Calculated properties

When Fe3Co2Ni [P4/mmm] (-0.5% biaxial strain in the (100) plane) is calculated with PBE, the density of states within about 0.2 eV of the Fermi energy is 1.034 states/eV per atom, the spin polarization ratio near the Fermi energy is -71.63 %, the largest atomic spin magnetic moment is 2.788 Bohr magnetons, the E_strained − E_unstrained is 0.157 meV per atom and the mean biaxial stress (tension positive) is -0.341 GPa.
We ran PBE on SrLiN [P4_2/mmc] and found that its a-axis length is 3.931 Å, its c is 7.100 Å, its ρ is 3.286 g/cm^3 and its avg. NN distance rNN is 2.193 Å. When it is measured, a = 3.924, c = 7.085 Å.
We ran revPBE on Sn2CGe [P3m1] and found that its enthalpy of formation is 0.69 eV per atom.
We ran PBEsol on ZrLaNO2 [Pmma] (at 5 GPa) and found that its calculated smallest valence-to-conduction band gap at the same k-point is 1.312 eV. Measurements on ZrLaNO2 (Pnma) at ambient pressure find a band gap of 2.8 eV.
We ran PBE on ordered Sn0.2Si0.8C [I-4m2] and found that its θD^el is 878.3 K.
When SnNbSr2O6 [P4/mmm] is calculated with PBEsol, the calculated Eg is 0.00 eV.
We ran MEAM (force field) on Ni3Co4Mn [P-4m2] and found that its average volume per atom is 11.1 Å3/atom.
We ran PBE on antifluorite PbMg2 (remark: doubtful) and found that its density of states within about 0.2 eV of the Fermi energy is 0.095 states/eV per atom.